{"compound": "Mg2SiO4", "space_group": "Cmc21", "system": "O-site vacancy, 4a (0, 0.29, 0.64), allowed μi giving the lowest defect ΔHf", "method": "r2SCAN with HSE06 band edges", "remark": "further charges may be stable", "defect formation energy with EF halfway between the VBM and CBM [eV]": 1.29}
{"compound": "Ba2AuAl6Si4", "space_group": "R-3m", "system": "recoil-free γ-ray resonance absorption by gold-197", "method": "DFT (r2SCAN)", "electric quadrupole splitting at the gold nucleus [mm/s]": -0.63, "electric field gradient Vzz at Au [×10²¹ V/m²]": -5.92, "(Vxx − Vyy)/Vzz at the Au site": 0.00}
{"compound": "Ag4Au4Ga", "space_group": "I4/mmm", "system": "197Au Mössbauer spectrum", "method": "DFT (r2SCAN)", "electric quadrupole splitting at the gold nucleus [mm/s]": -0.33, "electric field gradient Vzz at Au [×10²¹ V/m²]": -2.90, "(Vxx − Vyy)/Vzz at the Au site": 0.66}
{"compound": "Sc3FeZn2", "space_group": "P4/mmm", "method": "DFT (r2SCAN)", "mean spins by Hirshfeld partitioning (Fe) [μB]": 2.12}
{"compound": "RbFeMo2O8", "space_group": "P-3m1", "method": "DFT (LDA)", "average volume per atom [A^3/atom]": 15.4}
{"compound": "SrPtAl2Ge", "space_group": "I4mm", "method": "DFT (r2SCAN)", "electric field gradient Vzz at Pt [×10²¹ V/m²]": -12.3, "(Vxx − Vyy)/Vzz at the Pt site": 0.00}
{"compound": "RbCu2HgCl6", "space_group": "P-1", "method": "r2SCAN+U+rVV10", "magnitude of the Hg quadrupole coupling constant [MHz]": 536, "highest Hg NQR frequency [MHz]": 268}
{"compound": "AgHfO(PO4)", "space_group": "C2/c", "method": "DFT (r2SCAN)", "root-mean-square displacement of phosphorus atoms along a at 298 K [Å]": 0.072, "root-mean-square displacement of phosphorus atoms along b at 298 K [Å]": 0.065, "rms thermal displacement of P atoms parallel to c at 298 K [Å]": 0.085, "root-mean-square displacement of oxygen atoms along a at 298 K [Å]": 0.102, "root-mean-square displacement of oxygen atoms along b at 298 K [Å]": 0.092, "rms thermal displacement of O atoms parallel to c at 298 K [Å]": 0.104}
{"compound": "silica(001) (P41212)/CaPtO3(110) heterostructure", "method": "r2SCAN+rVV10 with HSE06 band edges", "Ev(SiO2) - Ev(CaPtO3) [eV]": -2.83, "Ec(SiO2) - Ec(CaPtO3) [eV]": 1.63}
{"compound": "La6RhBr10", "space_group": "P-1", "method": "r2SCAN+rVV10", "energy separation to the next valence band of the same spin [eV]": 0.09}
{"compound": "KFeVS3", "space_group": "P21/m", "method": "hybrid DFT (HSE06)", "theoretical E_gap [eV]": 1.55}
{"compound": "Pd2In3", "space_group": "P-3m1", "method": "MS2", "ΔHf [eV/atom]": -0.54, "measured": "formation enthalpy = -285 kJ/mol (at 300 K, by direct drop calorimetry)"}
{"compound": "YCoIrGe2", "space_group": "I-4m2", "method": "DFT (r2SCAN)", "electric field gradient Vzz at Ir [×10²¹ V/m²]": -3.48, "(Vxx − Vyy)/Vzz at the Ir site": 0.02, "magnitude of the Ir quadrupole coupling constant [MHz]": 68.6, "highest Ir NQR frequency [MHz]": 34.3}
{"compound": "Ni3PtSi4", "space_group": "P21/m", "method": "DFT (r2SCAN)", "electric field gradient Vzz at Pt [×10²¹ V/m²]": 9.71, "(Vxx − Vyy)/Vzz at the Pt site": 0.32}
{"compound": "Ba2Y2O5", "space_group": "C2/m", "system": "Ba self-interstitial, optimal growth conditions for forming the defect", "method": "r2SCAN with HSE06 band edges", "remark": "further charges may be stable", "defect formation energy with EF halfway between the VBM and CBM [eV]": 1.21}
{"compound": "KSc2F7", "space_group": "Cmmm", "system": "Mg atom occupying a Sc lattice site, optimal growth conditions for forming the defect", "method": "r2SCAN with HSE06 band edges", "remark": "further charges may be stable", "defect formation energy ΔHD,q (q = 0, EF = EV) [eV]": 0.47}
{"compound": "rock-salt MgO", "system": "interstitial La diffusion, 3+ charge state", "method": "hybrid DFT (HSE06)", "remark": "The forms with the most distant displaced atom had only the larger supercell's lighter search, so a lower path is likelier than usual; Form A was met only in that search, so a lower form is likelier than usual too; In r2SCAN a form with the displaced Mg atom 7.5 Å from the guest lies within 0.3 eV of form A, so the defect may break up before it travels", "3D migration barrier [eV]": 3.92}
{"compound": "Rb3Ta(O2)4", "space_group": "I-42m", "system": "electrons", "method": "HSE06 + spin-orbit coupling", "thermoelectric power (TEP) at 600 K with doping of 1e+18 per cubic centimetre [μV/K]": -716, "thermoelectric power (TEP) at 600 K with doping of 1e+19 per cubic centimetre [μV/K]": -518, "thermoelectric power (TEP) at 600 K with doping of 1e+20 per cubic centimetre [μV/K]": -324, "thermoelectric power (TEP) at 600 K with doping of 1e+21 per cubic centimetre [μV/K]": -154}
{"compound": "Sc2Au6In", "space_group": "C2/m", "method": "DFT (r2SCAN)", "(Vxx − Vyy)/Vzz at the In site": 0.19}
{"compound": "Fe2Co3Zn", "space_group": "Cmmm", "method": "r2SCAN + spin-orbit coupling", "m_orb(Fe) for M ∥ b [μB]": 0.050, "μ_orb of Fe (spins ∥ a) [μB]": 0.049}
{"compound": "YFeCuGe2", "space_group": "I-4m2", "method": "r2SCAN + spin-orbit coupling", "MCA constant [MJ/m³]": 0.099, "magnetic anisotropy ΔE [meV per magnetic atom]": 0.052}
{"compound": "Ca4SiN", "space_group": "Cmcm", "method": "r2SCAN+rVV10", "ΔHf [eV/atom]": -0.70}
{"compound": "gallium arsenide (100)/copper(I) bromide (100) heterostructure, coincidence cell 2", "method": "r2SCAN+rVV10 with dielectric-dependent hybrid r2SCAN band edges", "remark": "not checked against measurements", "Ev(GaAs) - Ev(CuBr) [eV]": 0.26, "measured": "the interface of GaAs with CuBr: valence band offset = 0.85 eV (in size, photoemission)"}
{"compound": "AuPb2 deposited on aluminum nitride (0001)", "method": "r2SCAN with HSE06 band edges", "remark": "this method failed its lab check", "n-type Schottky barrier height [eV]": 2.45, "p-type Schottky barrier height [eV]": 3.16}
{"compound": "Ca3LaPt4", "space_group": "P4/mmm", "method": "DFT (r2SCAN)", "electric field gradient Vzz at Pt [×10²¹ V/m²]": 5.56, "(Vxx − Vyy)/Vzz at the Pt site": 0.95}
{"compound": "V2Os2Al", "space_group": "I4/mmm", "system": "recoil-free γ-ray resonance absorption by osmium-189", "method": "DFT (r2SCAN)", "quadrupolar coupling constant at the Os nucleus [mm/s]": -2.77, "electric field gradient Vzz at Os [×10²¹ V/m²]": -3.90, "(Vxx − Vyy)/Vzz at the Os site": 0.00}
{"compound": "CaGeO3", "space_group": "I41/a", "system": "Al on Ge's site, site 8d at 0 0 0.5, in the growth that favours it most", "method": "r2SCAN with HSE06 band edges", "remark": "further charges may be stable", "defect formation energy ΔHD,q (q = +1, EF = EV) [eV]": 2.53, "defect formation energy ΔHD,q (q = 0, EF = EV) [eV]": 1.61, "defect formation energy ΔHD,q (q = -1, EF = EV) [eV]": 2.81}
{"compound": "film of copper tantalum selenide (100) on beryllium selenide (100)", "method": "r2SCAN+rVV10", "interfacial work of separation [J/m^2]": 0.41}
{"compound": "Ni15IrZn4", "space_group": "P4/mmm", "method": "DFT (r2SCAN)", "electric field gradient Vzz at Ir [×10²¹ V/m²]": -2.90, "(Vxx − Vyy)/Vzz at the Ir site": 0.00, "magnitude of the Ir quadrupole coupling constant [MHz]": 57.3, "highest Ir NQR frequency [MHz]": 28.6}
{"compound": "TiTaMn2", "space_group": "P4/mmm", "method": "DFT (r2SCAN)", "universal anisotropy": 0.82}
{"compound": "alpha-quartz-type BPO4", "method": "DFT (r2SCAN)", "constant-volume heat capacity at 50 K [J/(mol K)]": 6.0}
{"compound": "Sc2PtAl8", "space_group": "P4/mmm", "method": "DFT (r2SCAN)", "electric field gradient Vzz at Pt [×10²¹ V/m²]": 10.7, "(Vxx − Vyy)/Vzz at the Pt site": 0.00}